Computed values

## A15 tungsten
MS-B86bl results
mean atomic volume: 16.0 Å³ per atom
lab value: volume 16.42 Å³/atom (diffraction)

## hexagonal GaRhTi [P6_3/mmc]
PET-OMAD-S (machine-learned potential) results
G_VRH: 30.20 GPa
Hill-averaged Young's modulus: 85.42 GPa
c11: 271.3 GPa
c12: 153.2 GPa
c13: 96.13 GPa
c33: 266.9 GPa

## orthorhombic ordered In0.8Ga0.2As [Imm2], under uniaxial strain of -2% in the [100] direction
r2SCAN results
maximum distance from As to its first-shell neighbors: 2.648 Å
average strain perpendicular to the loading direction: 0.517 %

## tetragonal MgSr2BaO [P4/mmm]
MACE-MPA-0 (machine-learned potential) results
formation energy per atom: -1.07 eV atom⁻¹

## tetragonal ZnMgSi2P4 [I-4]
r2SCAN results
me*: 0.33 m_e

## chalcopyrite magnesium silicon arsenide
r2SCAN results
crystallographic density Dx: 3.593 g/cc
mean NN distance: 2.424 Å
lattice constant a: 5.911 Å
lattice constant c: 10.70 Å
mean distance between the magnesium site and the 4 closest atoms: 2.614 Å
lab value: a = 5.908, c = 10.6 Å

## cubic GaPd2Y [Fm-3m]
HSE06 results
electronic DOS in a window of about ±0.2 eV centered on the Fermi energy: 0.413 states/eV per atom
average Fermi velocity: 8.262 10⁵ m/s
c11: 140.3 GPa
c12: 99.11 GPa
c44: -24.78 GPa

## orthorhombic AgScSrSe3 [Cmcm]
MACE-MPA-0+D3(BJ) (machine-learned potential) results
mean atomic volume: 23.0 Å³ per atom

## La6MoO12 [R-3], at 8 GPa
LAK results
calculated smallest valence-to-conduction band gap at the same k-point: 2.806 eV

## SrSnPbTe3 [Imm2]
PET-OMAD-S (machine-learned potential) results
remark: without LO-TO splitting
maximum zone-center phonon frequency (no LO-TO splitting): 149 cm⁻¹

## tetragonal PdPtAl2 [P4/mmm]
PET-OMat-S (machine-learned potential) results
formation energy per atom: -0.91 eV atom⁻¹

## rhombohedral PbPdF6 [R-3m]
HSE06 results
me*: 0.68 m_e

## tetragonal Cu2AgNi [I-4m2]
r2SCAN results
remark: without LO-TO splitting
maximum zone-center phonon frequency (no LO-TO splitting): 242 cm⁻¹

## monoclinic Li4H2O2BrCl [Pm]
vdW-DF-C09 results
me*: 0.46 m_e

## tetragonal Ti2Ta3 [I4/mmm]
HISS results
electronic DOS in a window of about ±0.2 eV centered on the Fermi energy: 1.427 states/eV per atom

## B2 ZrRh
HSE12s results
mean atomic volume: 17.4 Å³ per atom
lab value: volume 17.24 Å³/atom (diffraction)

## tetragonal ordered Mg0.8Hg0.2O [I4/m]
r2SCAN results
formation energy per atom: -2.36 eV atom⁻¹

## trigonal Zr2PtS3Se3 [P3m1]
r2SCAN+D3(BJ) results
me*: 0.58 m_e

## tetragonal Ca4GeTe5 [I4]
HISS+SOC results
mean atomic volume: 31.8 Å³ per atom

## Sr3SSe2 [Immm]
GLLB-SC results
remark: doubtful
me*: 0.43 m_e

## orthorhombic Ni3S [Cmcm], at the lattice parameters of Pd3S
PBEsol results
mean NN distance: 2.240 Å
mean distance between the nickel site and the 2 closest atoms: 2.282 Å

## monoclinic Pb6SSe5 [C2/m], -0.5% equibiaxial strain in (100)
HSE06 results
calculated smallest valence-to-conduction band gap at the same k-point: 0.785 eV
strain energy per atom: 0.357 meV per atom
avg. in-plane stress (+ = tension): -0.393 GPa

## trigonal PbBaSO6 [P312]
PBEsol results
remark: without LO-TO splitting
maximum zone-center phonon frequency (no LO-TO splitting): 690 cm⁻¹

## rhombohedral Zn4BeS4Te [R3m]
PBEsol results
calculated band-gap energy: 0.29 eV

## tetragonal GaNi2Mn [P4/mmm]
r2SCAN+rVV10 results
net magnetization: 1.18 μB per atom
lab value: GaNi2Mn (Fm-3m): saturation moment per atom 1.04 μB

## monoclinic Sc2Lu2N2O3 [Cm]
r2SCAN+D3(BJ)-ATM results
remark: doubtful: it includes the strain energy of another functional's geometry
formation energy per atom: -2.90 eV atom⁻¹

## tetragonal InFe8 [I4/mmm]
PBEsol results
net magnetization: 2.01 μB per atom

## rhombohedral Hf3Ge3N8 [R-3m]
OFR2 results
mean atomic volume: 11.7 Å³ per atom

## tetragonal Sr3BaCl4I4 [I4mm]
r2SCAN results
remark: doubtful
mh* (harmonic average over directions): 0.669 m_e

## orthorhombic CdAg2SiS4 [Pmn2_1]
PET-OMAD-S+D3(BJ) (machine-learned potential) results
minimum optical phonon frequency ω_min at the Γ point (imaginary modes negative): 35.22 cm⁻¹

## epsilon-indium monoselenide, +2.25% [1-100]/[0001] shear strain
PET-OMAD-S+D3(BJ) (machine-learned potential) results
minimum optical phonon frequency ω_min at the Γ point (imaginary modes negative): 22.38 cm⁻¹

## monoclinic Li2Rb2GeO4 [C2/m]
PBEsol results
isotropic aggregate VS: 2.970 km s⁻¹
Debye temperature (elastic): 425.4 K